Al2PBi (I-42d, no. 122), germanium incorporated on the phosphorus sublattice, 1/8 substitution
functional: GGA-PBEsol
substitution energy: 1.58 eV

La3RhSe2, (001) film, about 9 Å thick (on the ordered crystal's own axes)
functional: HSE
work function: 2.64 eV

K2VBr6 (C2/m)
functional: HSE
calculated band gap: 1.80 eV

Ti6Co5Cu (Immm), Ga substituting for Co (site 2 of 3), 1 in 10
functional: r²SCAN
substitution energy: 0.06 eV

Ti2Ni-type Hf2Rh
functional: r2SCAN+SOC
remark: doubtful: it includes the strain energy of another functional's geometry
formation energy: -0.64 eV/atom
experiment: formation enthalpy -201 kJ/mol (give or take 0.016)

Ti6Ir7Al16 (Fm-3m, no. 225), nickel incorporated on the aluminum sublattice (13-fold site), 1/16 substitution
functional: r²SCAN
lattice constant a: 12.04 Å
mean distance from the doped site to its 13 nearest neighbours: 2.807 Å
change in volume per atom: -0.955 %

SrLiTeF (P4/nmm)
functional: PET-MAD-S 1.6 (machine-learned potential)
volume: 22.1 Å³/atom

Nb3W4Mo4, slab cut parallel to the (100) plane, about 14 Å thick, orientation given in the ordered crystal's axes, with cobalt in place of the outermost tungsten
functional: HISS
density of states within about 0.2 eV of the Fermi level: 0.459 states/eV per atom
spin polarisation near the Fermi level: -5.27 %
largest spin moment on one atom: 1.933 μB

Fe3Co4Ga (P4/mmm, no. 123), neutral antisite gallium on the cobalt sublattice, 32 atoms per supercell
functional: r²SCAN
density of states within about 0.4 eV of the Fermi level: 0.281 states/eV per atom
spin polarisation near the Fermi level: 4.71 %
net spin moment of the cell: 59.57 μB
largest spin moment on one atom: 3.107 μB

Ta4WMn5 (P4/mmm), (101) surface, 11.8 Å film
functional: HSE
remark: doubtful: it includes the strain energy of another functional's geometry
surface energy: 3.93 J/m2

Y6PbGeC2 (Fm-3m, no. 225)
functional: r²SCAN
formation energy: -0.74 eV/atom

CdHg4ZnS6 (Cm), neutral Hg vacancy (site 1 of 2), 36-atom cell, from the pure elements
functional: HSE
remark: doubtful: it includes the strain energy of another functional's geometry
formation energy: 3.39 eV

LaIrCoP2 (I-4m2)
functional: PET-OMat-S (machine-learned potential)
formation energy: -0.97 eV/atom

Ba2OsHO6 (Cm, no. 8), lanthanum incorporated on the barium sublattice, 1/10 substitution
functional: mBEEF
remark: not the ground state
net spin moment of the cell: 6 μB
largest spin moment on one atom: 0.879 μB

Ni3In7 (Im-3m, no. 229), neutral indium monovacancy (7-fold site), 40 atoms per supercell
functional: GGA-PBEsol
density of states within about 0.4 eV of the Fermi level: 0.371 states/eV per atom

KAuS3 (C2/c), (001) surface, 6.9 Å film
functional: HISS
calculated band gap: 3.44 eV

LiSc2NbN4 (Fmm2, no. 42), neutral lithium monovacancy, 32-atom host supercell, chemical potentials taken from the elemental phases
functional: PET-OMat-S (machine-learned potential)
formation energy: 3.30 eV

Sr2Zn4AlSn3 (P-4m2, no. 115), yttrium incorporated on the strontium sublattice, 1/8 substitution
functional: PET-OMat-S (machine-learned potential)
substitution energy: 0.44 eV

MnCo4Pd (P2/m, no. 10)
functional: r²SCAN
longitudinal speed of sound in a polycrystal: 5.570 km/s
transverse speed of sound in a polycrystal: 2.935 km/s
elastic Debye temperature: 424.7 K

Cd5SSe3Te (R3m, no. 160), (11-20)-oriented surface, film thickness 4.3 Å
functional: HSE
calculated smallest direct gap: 2.792 eV

Bi2S2Te (R3m, no. 160), atomically thin sheet, 1 ML
functional: HSE06+D3
cleavage energy: 0.25 J/m2

Nb5Ge3 (P63/mcm, no. 193)
functional: r2SCAN-L
density of states within about 0.4 eV of the Fermi level: 0.730 states/eV per atom

La2ScPd4Si3 (C222), Ga substituting for Si (5-fold site), 1 in 9
functional: HSE
density of states within about 0.4 eV of the Fermi level: 0.482 states/eV per atom

Zn2SeTe (Cm, no. 8)
functional: HSE
calculated widest gap near the Fermi level: 1.997 eV
calculated gap between filled and empty levels: 1.997 eV
experiment: ZnSe0.5Te0.5 (alloy, F-43m): band gap 2.12 eV

AuCu6Sn5 (P-6m2, no. 187), neutral antisite gold on the tin sublattice (site 3 of 3), 36 atoms per supercell
functional: HSEsol
density of states within about 0.4 eV of the Fermi level: 0.305 states/eV per atom

Ti6CSb (R-3, no. 148), lead incorporated on the antimony sublattice, 1/4 substitution
functional: HSE
substitution energy: 1.29 eV

Ni8P (I4/mmm), (101) surface, 9.4 Å film
functional: HSE12s
remark: doubtful
work function: 4.07 eV

rock-salt BaO (Fm-3m), Si substituting for O, 1 in 27
functional: HSE
net spin moment of the cell: 2 μB
largest spin moment on one atom: 0.463 μB

RhNiZn2 (Fm-3m, no. 225), (110)-oriented surface, film thickness 6.2 Å
functional: GGA-PBEsol
density of states within about 0.2 eV of the Fermi level: 0.638 states/eV per atom

TiPdGe (P-6m2, no. 187), neutral germanium monovacancy, 36-atom host supercell, chemical potentials taken from the elemental phases
functional: optPBE-vdW
remark: doubtful: it includes the strain energy of another functional's geometry
formation energy: 2.27 eV

LaCu2F6 (C2/m, no. 12), (110)-oriented surface, film thickness 11.1 Å
functional: HISS
remark: doubtful: this k-mesh is coarse for a metal
work function: 4.62 eV

La2ScZrAs4 (P2/m), neutral La vacancy (site 1 of 2), 32-atom cell
functional: HSE
density of states within about 0.4 eV of the Fermi level: 0.129 states/eV per atom